Simulation summary

trigonal LaO₆TiY₂ [P3m1] by MACE-MPA-0 (machine-learned potential) => volume 13.6 Å³ per atom
trigonal CGaGeTa [P3m1], +2% biaxial strain in the (0001) plane by SevenNet-0 (machine-learned potential) (remark: doubtful: it relaxed to a cell whose proportions differ from the given one's by over 8%) => volume 17.3 Å³ per atom
rhombohedral CsF₂Na [R3̄m], +0.5% biaxial strain in the (0001) plane by DFT-PBE => volume 20.2 Å³ per atom
defect chalcopyrite cadmium gallium telluride [I4̄], +1% biaxial strain in the (100) plane by DFT-PBEsol => volume 31.7 Å³ per atom [measured: unstrained CdGa2Te4 (I-4): volume = 31.32 Å³/atom (diffraction)]
tetragonal C₂Co₃Mg₂Ni₃ [P4̄m2] by DFT-r2SCAN => volume 10.6 Å³ per atom
tetragonal CuO₂Sn [P4mm] by PBE+D3(BJ) => volume 15.1 Å³ per atom
ScCu2GaO4 [P-3m1], +0.8% uniaxial strain along [0001] by DFT-PBEsol => volume 11.8 Å³ per atom
FeVO4 [Immm] by CHGNet 0.3.0 (machine-learned potential) => volume 10.4 Å³ per atom [measured: FeVO4 (Cmcm): volume = 11.86 Å³/atom (diffraction)]
α-quartz silicon dioxide by DFT-PBE => volume 13.4 Å³ per atom [measured: volume = 12.55 Å³/atom (diffraction)]
orthorhombic B₄Ga₂N₃P₃ [Amm2] by PBE+D3(BJ) => volume 14.1 Å³ per atom
cubic mercurous oxide (Hg₂O) [Pn3̄m], at 2 GPa by rev-vdW-DF2 => volume 23.1 Å³ per atom
1T-TaSe2 [P-3m1], -1% biaxial strain in the (0001) plane by r²SCAN+rVV10 => volume 21.9 Å³ per atom [measured: unstrained TaSe2 (P63/mmc): volume = 21.67 Å³/atom (diffraction)]
GeSi3 [R3m] by DFT-PBE => volume 21.3 Å³ per atom
monoclinic AlB₃N₃P [Cm], -1.5% uniaxial strain along [001] by DFT (LDA) => volume 8.3 Å³ per atom
hexagonal NbTe₄W [P6̄m2], +2% uniaxial strain along [1-100] by rev-vdW-DF2 => volume 26.2 Å³ per atom
TaSiC2 [P3m1], -0.5% biaxial strain in the (0001) plane by DFT-PBE => volume 12.3 Å³ per atom